DyPtSi3 in I4mm was studied in HSE12s, where its magnetization M equals 1.01 μB/atom. monoclinic Sn₃CdCaO₈ in Cm, no. 8 was studied in PBEsol, where its calculated bandgap energy equals 1.93 eV. Within optB88-vdW, Mg4IrCuIn2 in P-6m2 (remark: doubtful: it includes the strain energy of another functional's geometry) is found to have a formation energy of -0.23 eV atom⁻¹. Within rev-vdW-DF2, LiO2Cl in Cmcm (at 1 GPa) is found to have a cell volume per atom of 13.5 A^3/atom. Experimentally, LiO2Cl (P42/ncm) at ambient pressure has a volume of 14.35 Å³/atom (293 K, diffraction). Within r2SCAN, L12 Pd₃Cr (+2.25% [110]/[001] shear strain) (remark: not the ground state; without LO-TO splitting) is found to have a top zone-centre optical mode of 223 1/cm. Within PET-OMAD-S+D3(BJ) (machine-learned potential), rhombohedral GaBiSe₃ in R3m, no. 160 is found to have a min. optical phonon freq. at Γ (imag. as negative) of 50.38 1/cm. tetragonal AlRhPt₂ in P4/mmm, no. 123 was studied in PBEsol (remark: without LO-TO splitting), where its top zone-centre optical mode equals 244 1/cm. CaSi2Al2 in P4/nmm was studied in PET-OMat-S (machine-learned potential), where its C44 equals 16.83 GPa and its ν (Hill average) equals 0.431. Ga3NAs2 in Imm2 was studied in r2SCAN, where its electronic DOS in a window of about ±0.4 eV centered on the Fermi energy equals 0.026 states/eV per atom. cubic SnPdLuLi in F-43m, no. 216 was studied in SG4 (remark: doubtful), where its static dielectric constant κ equals 26.4. rhombohedral ordered Cd₀.₅Hg₀.₅Te in R3m, no. 160 was studied in HSE06, where its calculated smallest valence-to-conduction band gap at the same k-point equals 0.518 eV. wurtzite MgSe in P63mc was studied in r2SCAN, where its κl,avg (300 K) equals 24.84 W/(m K), its κ_lat ⊥ c at 300 K equals 23.55 W/(m K), its lattice thermal conductivity in the c direction at 300 K equals 27.44 W/(m K) and its mean κ_lat of the monoisotopic crystal at T = 300 K equals 27.48 W/(m K). 15R-ZnS in R3m (-0.8% biaxial strain in the (0001) plane) was studied in r2SCAN (remark: without LO-TO splitting), where its top zone-centre optical mode equals 344 1/cm. In the lab, unstrained ZnS (F-43m) shows a highest zone-centre phonon of 278 cm⁻¹ (at 16 K, by Raman scattering). Within BEEF-vdW, monoclinic ZnAl in Cm, no. 8 is found to have an electronic DOS in a window of about ±0.2 eV centered on the Fermi energy of 0.327 states/eV per atom. monoclinic YLuO₄ in Cm, no. 8 was studied in BLYP, where its cell volume per atom equals 13.2 A^3/atom. Within HSE06, tetragonal PdLaMgSi₂ in I-4m2, no. 119 is found to have an electronic DOS in a window of about ±0.2 eV centered on the Fermi energy of 0.203 states/eV per atom. tetragonal NiRhCaSi₂ in I-4m2, no. 119 (ε_[110] = -1.2%, uniaxial) was studied in HSEsol, where its cell volume per atom equals 15.3 A^3/atom. Within mBEEF, rhombohedral Bi₂IrLiO₆ in R3, no. 146 (under biaxial strain of -2.4% in the (11-20) plane) is found to have an electronic DOS in a window of about ±0.2 eV centered on the Fermi energy of 0.427 states/eV per atom. Within PBEsol, hexagonal AlZr₄C₂P in P-6m2, no. 187 is found to have a min. optical phonon freq. at Γ (imag. as negative) of 89.77 1/cm, a phonon-limited basal-plane resistivity at 300 K of 25.08 μΩ·cm, a c-axis electron-phonon resistivity at 300 K of 124.2 μΩ·cm, a λe-ph of 0.448 and a conduction-electron mean free path at 300 K of 4.706 nm. orthorhombic NiGe in Pnma (+2% uniaxial strain along [001]) was studied in r2SCAN, where its cell volume per atom equals 13.4 A^3/atom. As measured, unstrained NiGe (Pnma) has a volume of 13.40 Å³/atom (diffraction). Within LDA, HfSeTe in P3m1 is found to have a cell volume per atom of 25.3 A^3/atom. cubic InLu₃N in Pm-3m, no. 221 (fixed Sc₃InN cell) was studied in r2SCAN, where its λe-ph equals 0.205 and its conduction-electron mean free path at 300 K equals 12.06 nm. orthorhombic Ga₂AlCo₄Ge in Pmmm, no. 47 was studied in HSE06 (remark: doubtful), where its cell volume per atom equals 11.8 A^3/atom. Ge6SiC in R3m (+1% uniaxial strain along [0001]) was studied in r2SCAN, where its lattice parameter a equals 3.815 Å, its cell parameter along the c axis equals 37.78 Å, its crystallographic density Dx equals 4.978 g cm⁻³, its average nearest-neighbor distance equals 2.250 Å, its shortest Si–neighbor distance in the first coordination shell equals 1.896 Å and its longest center-to-vertex distance in the Si coordination polyhedron equals 1.896 Å. Within SevenNet-l3i5 (machine-learned potential), orthorhombic TiSrSi₂O₇ in Cmcm, no. 63 (ε_[001] = -0.75%, uniaxial) is found to have a cell volume per atom of 12.9 A^3/atom. Within r2SCAN, tetragonal ordered Sn₀.₅Ge₀.₄Si₀.₁ in I-4, no. 82 is found to have a crystallographic density Dx of 5.322 g cm⁻³, an average nearest-neighbor distance of 2.631 Å, a lattice parameter a of 9.655 Å, a cell parameter along the c axis of 6.106 Å, an average bond length from Ge to its 4 closest atoms of 2.652 Å and an average bond length from Sn to its 4 closest atoms of 2.644 Å. Within PBEsol, Ba2CuO3 in Immm (-0.75% biaxial strain in the (001) plane) is found to have a calculated bandgap energy of 0.00 eV. Within SCAN+rVV10, tetragonal TiY₂LaO in P4/mmm, no. 123 is found to have a formation energy of -1.17 eV atom⁻¹. tetragonal Pt₂PdCoN in P4/mmm, no. 123 (fixed CoPdNi₂N cell) was studied in LDA, where its magnetization M equals 0.25 μB/atom. BaCo2F6 in P-31m (+2.4% uniaxial strain along [11-20]) was studied in r2SCAN, where its maximum atom-resolved spin moment equals 2.699 Bohr magnetons, its energy relative to the unstrained structure equals 1.131 meV per atom and its uniaxial stress (tension positive) equals 1.014 GPa. Within PBEsol, monoclinic Sn₂SrS₃ in C2/m, no. 12 (remark: doubtful: the cells may differ in a second way, such as a distortion that only some of them made, so their differences needn't come from the stated change) is found to have an average ε∞ of 15.56. Within LDA, monoclinic H₄SnAs₂F₂ in C2/m, no. 12 (remark: without LO-TO splitting) is found to have a top zone-centre optical mode of 2186 1/cm.